First-principles data

| Compound | Symmetry | Case | observed | Theory | Mean atomic volume [Å³/atom] |
|---|---|---|---|---|---|
| CoPt2Al2 | Imm2 | - | - | DFT-PBEsol | 14 |
| SnGe | Imm2 | -1.2% biaxial strain in the (100) plane | - | GFN1-xTB (tight binding) | 28 |
| monoclinic GeC3Si6 | Cm, monoclinic | - | - | PET-OMat-S (machine-learned potential) | 14 |
| B2 ScAl | Pm-3m | - | - | DFT-r2SCAN | 19 |
| rock-salt CaTe | Fm-3m | - | volume = 31.93 Å³/atom (diffraction) | DFT (LDA) | 30 |
| trigonal gold chromium selenide (AuCrSe2) | P-3m1, trigonal | - | - | DFT-PBE | 20 |
| orthorhombic ordered W0.75Mo0.25Se2 | Pmm2, orthorhombic | +1.5% biaxial strain in the (010) plane | - | GFN1-xTB (tight binding) | 20 |
| MgSnN2 | R3m | at 5 GPa | - | PET-OMAD-S (machine-learned potential) | 14 |
| monoclinic yttrium scandium indium nitride (YSc2In3N6) | C2/m, monoclinic | +1% biaxial strain in the (010) plane | - | DFT-PBEsol | 13 |
| WGeSi | Cmcm | +1% biaxial strain in the (010) plane | - | DFT-r2SCAN | 14 |
| orthorhombic PbBaPI | Pmm2, orthorhombic | - | - | PET-OMAD-S (machine-learned potential) | 46 |
| orthorhombic Al2InPAs2 | Imm2, orthorhombic | - | - | GFN1-xTB (tight binding) | 23 |